When AuAgHg2 in Fm-3m, #225 is calculated with DFT-PBEsol (remark: without LO-TO splitting), the maximum zone-center phonon frequency (no LO-TO splitting) is 111 cm^-1. We ran DFT-PBEsol on Sr2TiRuO6 in P4/mmm (+0.8% biaxial strain in the (001) plane) and found that its out-of-plane strain ε_⊥ for the (001) orientation is -0.472 %. When Zn2SeTe in P3m1 (-0.75% biaxial strain in the (11-20) plane) is calculated with DFT-PBE, the E_strain is 0.971 meV/atom and the mean in-plane stress (negative in compression) is -0.690 GPa. We ran DFT-PBEsol on Fe2CoNiB4 in Pm, #6 (strained +2.4% in shear between [100] and [010]) and found that its average DOS within approximately ±0.2 eV of the Fermi level is 0.526 states/eV per atom, its spin polarization near the Fermi level is -59.58 %, its largest on-site spin moment is 0.709 Bohr magnetons, its E_strain is 2.847 meV/atom and its shear component of the stress tensor is 4.942 GPa. We ran BLYP on CsLaZr2O6 in Amm2, #38 (remark: doubtful) and found that its electron effective mass is 0.84 m₀. When Zr2HfTiO8 in P1, #1 (biaxially strained by +1% in the (100) plane) is calculated with TPSS, the electron effective mass is 2.67 m₀. We ran DFT-PBE on a free-standing 2D crystal of WReS4 (under an in-plane biaxial strain of +0.5%) and found that its average DOS within approximately ±0.2 eV of the Fermi level is 0.544 states/eV per atom, its E_strain is 0.413 meV/atom and its mean in-plane stress (σ_xx + σ_yy)/2 (negative in compression) is 0.487 N/m. We ran DFT-PBEsol on Li4PCl in R-3m, #166 (remark: without LO-TO splitting) and found that its maximum zone-center phonon frequency (no LO-TO splitting) is 479 cm^-1. When BaSrNb2O6 in P4/mmm, #123 is calculated with SevenNet-l3i5 (machine-learned potential), the lowest zone-centre optic mode frequency (negative when imaginary) is 62.23 cm^-1. When Sc2AlN3 in C2/c, #15 (+1.5% biaxial strain parallel to (100), zero out-of-plane strain) is calculated with DFT-PBEsol, the E_strain is 7.333 meV/atom and the mean in-plane stress (negative in compression) is 8.007 GPa. We ran DFT-PBE on Ta3Mo3N4 in P4mm (+0.5% uniaxial strain along [110]) and found that its average DOS within approximately ±0.2 eV of the Fermi level is 0.341 states/eV per atom, its E_strain is 0.567 meV/atom and its longitudinal stress in uniaxial tension (+) or compression (−) is 2.859 GPa. We ran DFT-PBE on PbLi2Sn in Fm-3m, #225 and found that its volume per atom is 22 Å³/atom. When SnNiTe2 in R-3m is calculated with PET-OMat-S (machine-learned potential), the c44 is 34.28 GPa, the Poisson's ratio (Voigt–Reuss–Hill average) is 0.330, the isotropic aggregate V_P is 3.485 km s⁻¹, the polycrystalline shear wave velocity is 1.756 km s⁻¹ and the Debye characteristic temperature from elastic data is 202.3 K. We ran AM05 on B3P2Sb in P3m1 and found that its volume per atom is 14 Å³/atom. We ran DFT-PBEsol on D022 NbAl3 in I4/mmm, #139 (biaxially strained by +1.5% in the (001) plane) and found that its a-axis lattice constant is 3.883 Å, its cell parameter along the c axis is 8.526 Å, its mass per unit volume is 4.491 g/cm^3, its average nearest-neighbor distance ⟨d_NN⟩ is 2.746 Å, its shortest center-to-vertex distance in the Al coordination polyhedron is 2.746 Å and its longest Al bond length in the first coordination shell is 2.883 Å. As measured, unstrained NbAl3 (DO22, I4/mmm) has a density of 4.5 g/cm³ (approximate). As measured, unstrained NbAl3 (tetragonal, I4/mmm) has a = 3.848, c = 8.615 Å. We ran PBE+D3(BJ) on MoReS2Te2 in P-6m2, #187 and found that its average DOS within approximately ±0.2 eV of the Fermi level is 0.349 states/eV per atom. When C54 TiGe2 in Fddd, #70 is calculated with PET-OMat-S (machine-learned potential), the volume per atom is 16 Å³/atom. As measured, TiGe2 (Fddd) has a volume of 15.97 Å³/atom (diffraction). When NaMnAsO4 in Pnma is calculated with PBE+U, the a-axis lattice constant is 11.01 Å, the lattice parameter b is 6.483 Å and the cell parameter along the c axis is 5.250 Å. As measured, it has a = 10.853, b = 6.383, c = 5.157 Å (diffraction, on the paper's own axes). When KRbCo2F6 in Fm-3m is calculated with rSCAN, the net spin moment is 0.0 Bohr magnetons per atom. We ran DFT-PBE on Fe2CoPd in P4/mmm, #123 (uniaxially strained by +1.6% along [100]) and found that its average DOS within approximately ±0.2 eV of the Fermi level is 0.707 states/eV per atom, its average v_F is 3.365 10⁵ m/s, its spin polarization near the Fermi level is -60.01 %, its largest on-site spin moment is 2.884 Bohr magnetons, its E_strain is 1.579 meV/atom and its longitudinal stress in uniaxial tension (+) or compression (−) is 2.685 GPa. When MnAs2FeO6 in R3m, #160 is calculated with DFT-PBE, the formation energy per atom is -1.3 eV per atom. We ran PET-OMat-S (machine-learned potential) on In2GaAl2P5 in Cm, #8 (biaxially strained by -1% in the (010) plane) and found that its E_strain is 2.008 meV/atom and its mean in-plane stress (negative in compression) is -1.452 GPa. When NbWSe3Te in P3m1, #156 is calculated with rVV10, the a-axis lattice constant is 3.483 Å, the cell parameter along the c axis is 13.43 Å, the mass per unit volume is 7.544 g/cm^3 and the average nearest-neighbor distance ⟨d_NN⟩ is 2.645 Å. We ran PBE+D3(BJ) on LiCuBr2 in P-4m2, #115 (biaxially strained by +0.75% in the (001) plane) and found that its low-frequency dielectric constant is 6.